| compound | space group | system | method | remark | theoretical minimum direct energy gap [eV] | expt. |
|---|---|---|---|---|---|---|
| MgBe2N2 | P-3m1, trigonal | - | GW (G₀W₀@PBE) | - | 7.052 | - |
| YAl5N6 | P-3m1 | at 4 GPa | PBE0@PBE | - | 3.166 | - |
| KTlCl2 | P-3m1 | on the lattice of KTlBr2 | GW (G₀W₀@PBE) | - | 5.692 | - |
| Cs3La3Si2Br4 | Cc | - | HSE06@PBE | - | 1.200 | - |
| NaNbS2 | P63/mmc, hexagonal | - | DFT (PBEsol) | - | 1.398 | - |
| CaTi4P6O24 | R-3 | +1.5% uniaxial strain along [0001] | DFT (PBEsol) | - | 2.938 | - |
| 3C-silicon carbide | F-43m, cubic | +2.4% uniaxial strain along [001], other dimensions held | WC | - | 4.422 | unstrained SiC (3C, F-43m): smallest direct gap = 6.0 eV (298 K) |
| rock-salt strontium sulphide | Fm-3m, cubic | at 6 GPa | GW (G₀W₀@PBE) | - | 4.230 | SrS (NaCl type, Fm-3m) at ambient pressure: smallest direct gap = 4.83 eV (single crystal, 2 K, direct gap at X point) |
| CdZrCSe | P3m1, trigonal | +2% uniaxial strain along [0001] | hybrid DFT (HSE06) | - | 1.696 | - |
| orthorhombic zinc silicon nitride | Pna21, orthorhombic | -1.5% uniaxial strain along [100] | HSE06@PBE | - | 5.160 | - |
| LuAl3C3 | P63/mmc, hexagonal | - | optB88-vdW | doubtful: the gap is so narrow that the bands may be crossed or inverted | 1.235 | - |
| La3AgSiS7 | P63 | - | HSE06@PBE | - | 3.572 | - |
| Zn2SSe | P-4m2 | - | DFT (PBEsol) | - | 1.553 | - |
| BaCdTe2 | R-3m, rhombohedral | at 6 GPa | PBE+D3(BJ) | - | 1.260 | - |
| Ga5AlN6 | Cm, monoclinic | -2.4% biaxial strain in the (001) plane | HSE06@PBE | - | 3.727 | - |
| GeSi2 | Cm | - | hybrid DFT (HSE06) | - | 1.097 | - |
| Pb2OF2 | C2/m, monoclinic | - | rev-vdW-DF2 | - | 2.882 | - |
| K2AgAlCl6 | Fm-3m, cubic | - | hybrid DFT (HSE06) | - | 3.696 | - |
| Ge2Bi2SeTe4 | Cm, monoclinic | +2% biaxial strain in the (001) plane | DFT (r2SCAN) | - | 0.358 | - |
| LuYO3 | P3m1, trigonal | on the lattice of LaYO3 | HSE06@PBE | - | 5.269 | - |
| CuCrOS | Pm, monoclinic | +2.4% shear strain between [010] and [100] | DFT (PBE) | doubtful: the cell may not be fully relaxed | 0.720 | - |
| HfZrS4 | P21/m, monoclinic | - | GLLB-SC | - | 1.909 | - |
| Hg3Bi2S2Cl8 | C2/m, monoclinic | -1% biaxial strain in the (001) plane | PBE0@PBE | - | 4.950 | unstrained Hg3Bi2S2Cl8 (C2/m): optical gap = 3.26 eV (at an unstated temperature, by optical measurement) |
| CdHgZn2S4 | P3m1, trigonal | +2.4% biaxial strain in the (0001) plane | DFT (r2SCAN) | - | 1.209 | - |
| HfZr3O8 | P-4m2, tetragonal | -1.5% biaxial strain in the (001) plane | DFT (r2SCAN) | - | 4.763 | - |
| monoclinic silver(I) carbonate | - | -2.4% uniaxial strain along [010] | WC | - | 1.219 | - |
| BaSrZr2O6 | Amm2 | +3% biaxial strain in the (100) plane | SCAN | - | 4.333 | - |
| Sr2ZrSnO6 | P4/mmm, tetragonal | on the lattice of Ba2ZrSnO6 | DFT (r2SCAN) | - | 4.304 | - |
| Zr3Ge3N8 | R3, rhombohedral | - | HSE06@PBE | - | 3.477 | - |
| AlSe (aluminum monoselenide) | - | ultrathin sheet, +0.75% uniaxial strain along a shortest lattice vector | DFT (r2SCAN) | - | 2.917 | - |
| ScGaAlInO6 | R3 | +1.5% uniaxial strain along [0001], other dimensions held | hybrid DFT (HSE06) | - | 4.968 | - |
| Mo2SSeTe2 | Cm, monoclinic | - | DFT (LDA) | - | 0.759 | - |